First-principles data

compound & symmetry & case & theory & remark & result & measured \\
\hline
tetragonal AlB2N2P & I-4m2, tetragonal & +3% uniaxial strain along [110], other dimensions held & sX-LDA & - & calculated Eg (direct) 1.872 eV & - \\
orthorhombic Ga4InAs2Sb3 & Imm2, orthorhombic & +2% biaxial strain in the (001) plane, other dimensions held & HSE06 & - & calculated Eg (direct) 0.226 eV; energy difference ΔE with respect to the unstrained lattice 8.728 meV/atom; ⟨σ∥⟩ (tension positive) 2.431 GPa & - \\
monoclinic P2SSe2 & C2/m, monoclinic & - & GW (G0W0@r2SCAN) & - & calculated Eg (direct) 0.975 eV & - \\
trigonal HfSn4S4Se6 & P3m1, trigonal & on the lattice of Sn4GeS4Se6 & rVV10 & - & calculated Eg (direct) 0.856 eV & - \\
Y4Se3SCl4 & Fmm2 & +2.25% shear strain between [100] and [001] & HSE06+D3(BJ) & - & calculated Eg (direct) 3.339 eV; energy difference ΔE with respect to the unstrained lattice 0.335 meV/atom; τ 0.178 GPa & - \\
tetragonal AlB2N3 & P-4m2, tetragonal & at 3 GPa & LDA & - & calculated Eg (direct) 3.323 eV & - \\
tetragonal Pb5SSe2Te2 & I4mm, tetragonal & - & TM & - & calculated Eg (direct) 0.381 eV & - \\
tetragonal TiCu2Au2S4 & I-42m, tetragonal & on the lattice of Ag2Cu2TiS4 & GW (G0W0@r2SCAN) & - & calculated Eg (direct) 1.271 eV & - \\
orthorhombic lead tetroxide & Pbam, orthorhombic & +4.5% uniaxial strain along [010], other dimensions held & r2SCANh & - & calculated Eg (direct) 2.466 eV & - \\
tetragonal AgLaOSe & P4/nmm, tetragonal & -2% uniaxial strain along [001] & DD-RSH-CAM+SOC & - & calculated Eg (direct) 2.471 eV & - \\
rhombohedral HgGeF6 & R-3m, rhombohedral & on the lattice of HgHfF6 & r2SCAN & doubtful: it relaxed to a cell whose proportions differ from the given one's by over 8% & calculated Eg (direct) 3.071 eV & - \\
trigonal SnPb2Se2Te & P-3m1, trigonal & - & rev-vdW-DF2 & - & calculated Eg (direct) 0.259 eV & - \\
tetragonal InZn2PN4 & I-4, tetragonal & - & HSEsol & - & calculated Eg (direct) 3.358 eV & - \\
rhombohedral Al4PAs3 & R3m, rhombohedral & - & PBEsol+D3(BJ) & - & calculated Eg (direct) 2.129 eV & - \\
orthorhombic dizinc titanate & Imma, orthorhombic & - & mBJ & - & calculated Eg (direct) 2.533 eV & Zn2TiO4 (cubic inverse spinel, Fd-3m): optical gap 3.56 eV (direct Tauc plot, phase assigned within multiphase powder, diffuse reflectance Tauc plot) \\
rhombohedral Al4InP4As & R3m, rhombohedral & -2% uniaxial strain along [1-100] & DD-RSH-CAM+SOC & - & calculated Eg (direct) 2.785 eV & - \\
trigonal RhIrBaO6 & P312, trigonal & - & HISS+SOC & doubtful & calculated Eg (direct) 0.496 eV & - \\
monoclinic CdZnBe2S4 & Pc, monoclinic & on the lattice of Be2ZnCdSe4 & TASK & - & calculated Eg (direct) 3.890 eV & - \\
cubic RhYTe & F-43m, cubic & - & HSE06 & - & calculated Eg (direct) 0.892 eV & - \\
corundum-type gallia & - & -3.6% biaxial strain in the (10-10) plane & HISS & - & calculated Eg (direct) 6.280 eV & unstrained Ga2O3 (corundum, R-3c): smallest direct gap 5.32 eV \\
monoclinic CdKClBr2 & P21/m, monoclinic & on the lattice of RbCdClBr2 & WC & - & calculated Eg (direct) 3.051 eV & - \\
trigonal Ag3RbSe2 & P-3m1, trigonal & - & r2SCAN50 & - & calculated Eg (direct) 5.283 eV & - \\
chalcopyrite MgSiAs2 & I-42d & +3.6% shear strain between [001] and [100] & DD-RSH-CAM & - & calculated Eg (direct) 1.790 eV & unstrained MgSiAs2 (I-42d): optical gap 1.83 eV (at an unstated temperature) \\
AlB4N5 & Imm2 & - & HSE06 & - & calculated Eg (direct) 4.739 eV & - \\